Simulation summary

In2GaAlSb4 (P-4m2)
functional: LDA
remark: doubtful: the gap is so narrow that the bands may be crossed or inverted
theoretical VBM–CBM gap: 0.1 eV

GeSiO4 (Ima2), at 3 GPa
functional: PBE
mean atomic volume: 16 Å³ per atom

ordered Mg0.75Zn0.25Se0.25Te0.75 (#160)
functional: PET-MAD-S 1.6 (machine-learned potential)
mean atomic volume: 31 Å³ per atom

Ag2Se (#139), +0.5% (001) biaxial strain
functional: PBE
a-axis lattice constant: 4.583 angstrom
lattice constant c: 6.369 angstrom
theoretical density: 7.318 g/cm^3
average nearest-neighbor distance: 2.790 angstrom
smallest first-neighbour distance of silver: 2.790 angstrom
maximum distance from Ag to its first-shell neighbors: 2.790 angstrom
experiment: unstrained Ag2Se (P212121): density 8 g/cm³

Fe4Pt (#139)
functional: PBEsol
DOS within ~0.2 eV of EF: 0.950 states/eV per atom
DOS spin polarization near EF: -61.39 %
largest single-site spin moment (m_max): 2.845 μB

CoNiSn2 (#25)
functional: PBEsol
DOS within ~0.2 eV of EF: 0.599 states/eV per atom
average Fermi velocity: 2.958 10⁵ m/s
DOS spin polarization near EF: -51.35 %
largest single-site spin moment (m_max): 0.482 μB

orthorhombic SrSnO3 (#62)
functional: PET-OMat-S (machine-learned potential)
mean atomic volume: 14 Å³ per atom
experiment: volume 13.07 Å³/atom (diffraction)

chalcopyrite CuInSe2 (#122), +3% uniaxial deformation along [110]
functional: PBE
elastic strain energy: 3.921 meV atom⁻¹
uniaxial stress (+ tensile, − compressive): 1.730 GPa

ordered In0.75Ga0.25Se (#156), -1% uniaxial deformation along [1-100]
functional: MACE-MPA-0+D3(BJ) (machine-learned potential)
mean atomic volume: 29 Å³ per atom

ordered Cu2Ge0.5Si0.5Sb2 (#38)
functional: PBEsol
theoretical density: 7.087 g/cm^3
average nearest-neighbor distance: 2.426 angstrom
a-axis lattice constant: 10.31 angstrom
lattice constant b: 3.125 angstrom
lattice constant c: 12.25 angstrom
mean first-shell distance ⟨R⟩ for the Cu site: 2.749 angstrom

WMo (Cmme), +2% biaxial strain in the (010) plane
functional: PBE
lowest optical phonon frequency at Γ (imaginary shown as negative): 90.63 cm-1

PtNi3Ga4 (#146), +0.5% (0001) biaxial strain
functional: PBE
a-axis lattice constant: 6.752 angstrom
lattice constant c: 8.227 angstrom
theoretical density: 9.970 g/cm^3
average nearest-neighbor distance: 2.451 angstrom
smallest first-neighbour distance of nickel: 2.441 angstrom
maximum distance from Ni to its first-shell neighbors: 2.951 angstrom

ordered SnS0.5Se0.5 (#123)
functional: PBEsol
remark: doubtful: it includes the strain energy of another functional's geometry
configurational energy (R-3m ordering taken as zero): 11.20 meV atom⁻¹

Pb2ZrSnO6 (#8), -1.2% (001) biaxial strain
functional: PBEsol
mean atomic volume: 14 Å³ per atom

Ni7Ge2Si2 (#156), P = 2 GPa
functional: PET-OMat-S (machine-learned potential)
mean atomic volume: 12 Å³ per atom

Y2ScAlO6 (P4/mmm)
functional: B3LYP
theoretical direct band gap: 4.378 eV

Mn2Ir4HgGe (#166)
functional: PBE
DOS within ~0.2 eV of EF: 0.598 states/eV per atom
DOS spin polarization near EF: 86.78 %
largest single-site spin moment (m_max): 3.461 μB

Co2Pd3Si10 (#139), -0.8% (001) biaxial strain
functional: MACE-MPA-0 (machine-learned potential)
mean atomic volume: 15 Å³ per atom

SnReS2Se2 (P3m1)
functional: rev-vdW-DF2
formation enthalpy: -0.1 eV/atom

Ba2Bi2O2Se3 (#12), +0.75% uniaxial deformation along [010]
functional: PBEsol
maximum distance from Ba to its first-shell neighbors: 2.625 angstrom
mean transverse normal strain: -0.203 %

Al4C2Si (#160)
functional: PBE
DOS within ~0.2 eV of EF: 0.342 states/eV per atom

Zr2HfCN2 (P3m1)
functional: revPBE
theoretical VBM–CBM gap: 0.0 eV

CoCuNiSn (#216)
functional: PBEsol
DOS within ~0.2 eV of EF: 0.877 states/eV per atom
average Fermi velocity: 3.473 10⁵ m/s
DOS spin polarization near EF: -24.40 %
largest single-site spin moment (m_max): 0.425 μB
stiffness matrix element C11: 163.3 GPa
stiffness matrix element C12: 176.2 GPa

ordered GeS1.25Te0.25Se0.5 (#8), using the Sn4S5TeSe2 cell parameters
functional: PBEsol
remark: doubtful
DOS within ~0.4 eV of EF: 0.317 states/eV per atom

ordered Hf0.4Zr0.6N (#12), +2.4% biaxial (010) strain at constant perpendicular cell length
functional: PBEsol
theoretical VBM–CBM gap: 0.0 eV

AgCd2AlS4 (Pmn21), +2% biaxial strain in the (001) plane
functional: MACE-MPA-0 (machine-learned potential)
elastic strain energy: 5.274 meV atom⁻¹
⟨σ∥⟩ (tension positive): 1.721 GPa

In4GaPSb4 (Cm), -2% biaxial strain in the (010) plane
functional: PET-MAD-S 1.6+D3(BJ) (machine-learned potential)
elastic strain energy: 7.615 meV atom⁻¹
⟨σ∥⟩ (tension positive): -1.986 GPa

Sn2WSiO8 (#160)
functional: PBEsol
average electron effective mass: 0.66 m₀

Co (Fm-3m)
functional: r2SCAN
stiffness matrix element C12: 175.3 GPa
stiffness matrix element C44: 169.3 GPa
largest single-site spin moment (m_max): 1.962 μB
Poisson's ratio (Voigt–Reuss–Hill average): 0.281
isotropic aggregate VP: 6.309 km s⁻¹
aggregate shear-wave velocity VS: 3.482 km s⁻¹
experiment: C12 160 GPa (298 K), C44 92 GPa (298 K), Poisson's ratio 0.337 (β (fcc), 298 K); Co (P63/mmc): longitudinal speed of sound 5.88 km/s (293 K), transverse speed of sound 3000 m/s; Co (cubic close-packed (fcc), nanocrystalline, Fm-3m): ordered moment 1.8 μB (film, 21.6 nm, for Co, 300 K, SQUID magnetometry)

NaSb2NbO6 (P4mm)
functional: PBE
formation enthalpy: -1.7 eV/atom

TaNb2AsO10 (#6)
functional: MS2
theoretical VBM–CBM gap: 1.8 eV

GaAlO3 (P21), +1.5% uniaxial strain along [100]
functional: PBE
remark: doubtful
hole effective mass (harmonic mean over directions): 4.029 m₀